First-principles data

Cu2SnSiP4 in I-4
functional: PET-OMAD-S (machine-learned potential)
bulk modulus B: 89 GPa

trigonal CdLiLaAs2 in P3m1, -0.75% biaxial strain parallel to (0001)
functional: mTASK
average electron effective mass: 0.57 m_0

BiAgSe2 in P-421m
functional: GGA-PBEsol
single-crystal elastic constant C33: 51.50 GPa
single-crystal elastic constant C44: 15.26 GPa
Hill-averaged Poisson ratio: 0.356
longitudinal wave velocity of the polycrystalline aggregate: 3.115 km s⁻¹
polycrystalline transverse sound velocity: 1.472 km s⁻¹
Debye temperature derived from elastic moduli: 166.6 K
measured: BiAgSe2 (alloy, Fm-3m): longitudinal speed of sound = 2.889 km/s (ultrasonic measurement), transverse speed of sound = 1.459 km/s (ultrasonic measurement)

tetragonal Pt4Ir3Mo in I4/mmm
functional: GGA-PBEsol
N(E) within ~0.2 eV of EF: 1.159 states/eV per atom